First-principles data

Na2CdSiO4 (space group #20) was studied in LAK (remark: doubtful), where its mh* (harmonic average over directions) equals 3.216 m_e.

GaN (space group P63/mmc) (started as P63/mmc) was studied in GGA-PBE (remark: without LO-TO splitting), where its highest Γ-point phonon frequency equals 636 1/cm. Measurements on GaN (F-43m) find a highest zone-centre phonon of 552 cm⁻¹.

Within AM05, H2TeO3 (space group #1) (at 5 GPa) is found to have a mh* (harmonic average over directions) of 1.821 m_e.

MgCdZnSe3 (space group #156) was studied in GGA-PBEsol, where its bulk modulus B equals 53 GPa.

Fe2RhAl (space group #123) was studied in GGA-PBEsol, where its ΔHf equals -0.16 eV/atom.

Within PET-OMAD-S (machine-learned potential), β-tin Ge (remark: without LO-TO splitting) is found to have a highest Γ-point phonon frequency of 172 1/cm. Measurements on Ge (diamond cubic, Fd-3m) find a highest zone-centre phonon of 300.5 cm⁻¹ (300 K, micro-Raman spectroscopy).

413 MAX phase Ti4AlN3 (-2.4% strain applied along the [11-20] axis) was studied in GGA-PBE, where its E(ε) − E(0) equals 7.078 meV per atom and its applied uniaxial stress (σ > 0 for tension) equals -8.450 GPa.

Within GGA-PBEsol, Ba4Zr3TiO12 (space group #123) is found to have an atomic volume of 14.1 Å³/atom.

A 2D sheet of ordered Hf0.5Zr0.5S2 (+1.5% in-plane biaxial strain) was studied in GGA-PBEsol (remark: doubtful), where its CBM effective mass equals 0.50 m_e.

Within GGA-PBEsol, ordered Si1.5Ge0.5C (space group #36) (at 8 GPa) is found to have a unit-cell edge length a of 2.986 Å, a lattice constant b of 19.92 Å, a cell length c of 5.004 Å, a crystallographic density Dx of 4.036 g/cm^3, an average nearest-neighbor distance of 1.949 Å and a shortest C–neighbor distance in the first coordination shell of 1.845 Å.

orthorhombic PtSi was studied in GGA-PBEsol, where its crystallographic density Dx equals 12.44 g/cm^3, its average nearest-neighbor distance equals 2.422 Å, its unit-cell edge length a equals 5.585 Å, its lattice constant b equals 3.608 Å, its cell length c equals 5.913 Å and its average distance from the Pt site to its 10 nearest neighbors equals 2.666 Å. In experiments on it, the density is 12.4 g/cm³ (300 K) and a = 5.577 Å (diffraction, on the paper's own axes).

Within GGA-PBEsol, PdFe (space group #12) is found to have an atomic volume of 13.2 Å³/atom.

NbRuCoAl (space group P4mm) was studied in SevenNet-0 (machine-learned potential) (remark: doubtful: it relaxed to a cell whose proportions differ from the given one's by over 8%; without LO-TO splitting), where its highest Γ-point phonon frequency equals 314 1/cm.

Within GGA-PBEsol, ZnSiN2 (space group #187) is found to have a unit-cell edge length a of 3.319 Å, a cell length c of 4.212 Å, a crystallographic density Dx of 5.021 g/cm^3 and an average nearest-neighbor distance of 1.916 Å.

wurtzite GaP (space group P63mc) (+0.75% biaxial strain in the (0001) plane) was studied in r2SCAN meta-GGA, where its strain perpendicular to the (0001) plane equals -0.250 %.

Ca2ZrTiO6 (space group #25) was studied in GGA-PBEsol (remark: doubtful), where its mh* (harmonic average over directions) equals 1.705 m_e.

Hf2Zr3VN6 (space group C2) (+3% uniaxial strain along [010]) was studied in MACE-MPA-0 (machine-learned potential), where its E(ε) − E(0) equals 9.277 meV per atom and its applied uniaxial stress (σ > 0 for tension) equals 8.490 GPa.

Within GGA-PBEsol, h-ScN (space group P63/mmc) is found to have a bulk modulus B of 172 GPa. Measurements on ScN (Fm-3m) find a bulk modulus of 221 GPa (powder, synchrotron XRD in a diamond anvil cell to 53.9 GPa).

Within GGA-PBE, HgPSe2 (space group R-3m) (at 1 GPa) is found to have a theoretical E_gap of 0.00 eV.

Ga4Te2SeS (space group #156) was studied in PBE+D3(BJ), where its unit-cell edge length a equals 3.902 Å, its cell length c equals 16.05 Å, its crystallographic density Dx equals 5.063 g/cm^3, its average nearest-neighbor distance equals 2.495 Å, its shortest S–neighbor distance in the first coordination shell equals 2.437 Å and its longest S bond length in the first coordination shell equals 2.437 Å.

Within PET-MAD-S 1.6 (machine-learned potential), ZnZrH6 (space group #166) is found to have a ΔHf of 0.01 eV/atom.

Within PET-OMAD-S (machine-learned potential), ordered Si0.5Ge0.5 (space group #156) (+2% [0001] uniaxial strain, lateral dimensions fixed) (remark: without LO-TO splitting) is found to have a highest Γ-point phonon frequency of 465 1/cm. Experiment gives Si0.5Ge0.5 (diamond-type random alloy, Fd-3m) a highest zone-centre phonon of 490 cm⁻¹ (film, 300 K, Raman scattering).

Within GGA-PBEsol, LaCuOS (space group #129) (+1.5% strain applied along the [110] axis) is found to have an atomic volume of 16.3 Å³/atom. In experiments on unstrained LaCuOS (P4/nmm), the volume is 17.00 Å³/atom (diffraction).

tetragonal BaTiO3 (-0.5% strain applied along the [100] axis) was studied in r2SCAN meta-GGA, where its atomic volume equals 12.9 Å³/atom. When unstrained BaTiO3 (P4mm) is measured, the volume is 12.86 Å³/atom (diffraction).

CsGeFI2 (space group Pm) was studied in vdW-DF-cx (remark: doubtful), where its CBM effective mass equals 0.21 m_e.

Within PBE+U, a sheet of TaO2 is found to have a mean density of states in a window of roughly ±0.2 eV centred on EF of 0.915 states/eV per atom.

Li2CdZnF6 (space group #146) was studied in GGA-PBE, where its theoretical direct band gap equals 3.978 eV.

Within revTPSS, Nb3AsP2 (space group #8) (ordered Cm structure with 50% unlike-atom pairs) (remark: doubtful: it includes the strain energy of another functional's geometry) is found to have a relative energy vs. the Cm ordering with 42% heteroatomic pairs of -0.600 meV per atom.

Within MACE-MPA-0 (machine-learned potential), LiGaTe2 (space group #123) is found to have an atomic volume of 25.9 Å³/atom.

Within GGA-PBE, FeCoPtNi5 (space group #123) (+2.4% strain applied along the [110] axis) is found to have a mean density of states in a window of roughly ±0.2 eV centred on EF of 1.208 states/eV per atom, a spin polarization around the Fermi energy of -69.34 %, a max. atomic spin moment ms of 2.885 Bohr magnetons, an E(ε) − E(0) of 4.777 meV per atom and an applied uniaxial stress (σ > 0 for tension) of 5.267 GPa.

Within r2SCAN meta-GGA, TiNbN2 (space group #123) (+1% strain applied along the [110] axis) is found to have a mean density of states in a window of roughly ±0.2 eV centred on EF of 0.446 states/eV per atom and a mean carrier speed at the Fermi energy of 8.163 10⁵ m/s.

Ba2TaSnO6 (space group #123) was studied in DFT-LDA, where its ΔHf equals -2.96 eV/atom.